PBE run on GaAlN2 in P4/mmm, -2% uniaxial strain along [001] finished: frequency of the lowest Γ-point optical mode (negative values denote imaginary frequencies) = 209.9 cm-1, mean electronic dielectric constant ε∞ = 6.591; vs measured: Al0.5Ga0.5N (alloy, P63mc): electronic permittivity = 4.4 (film, in the basal plane, infrared ellipsometry)
PBEsol run on B11 CuTi finished: frequency of the lowest Γ-point optical mode (negative values denote imaginary frequencies) = 182.8 cm-1
PBEsol run on AlIn2AsSb2 in P3m1, (0001) in-plane biaxial strain of +3% finished: frequency of the lowest Γ-point optical mode (negative values denote imaginary frequencies) = 35.99 cm-1
PET-OMat-S (machine-learned potential) run on Ag3Ni in Pmm2 finished: frequency of the lowest Γ-point optical mode (negative values denote imaginary frequencies) = 63.63 cm-1
PBEsol run on InLa3Si in Pm-3m finished: frequency of the lowest Γ-point optical mode (negative values denote imaginary frequencies) = 29.96 cm-1
PET-MAD-S 1.6 (machine-learned potential) run on PbZrO3 in P4mm finished: frequency of the lowest Γ-point optical mode (negative values denote imaginary frequencies) = -61.35 cm-1
TPSS run on SnS2, 2D form finished: frequency of the lowest Γ-point optical mode (negative values denote imaginary frequencies) = 190.0 cm-1
SevenNet-0+D3(BJ) (machine-learned potential) run on GaSrLi3Te4 in P-43m finished: frequency of the lowest Γ-point optical mode (negative values denote imaginary frequencies) = 32.04 cm-1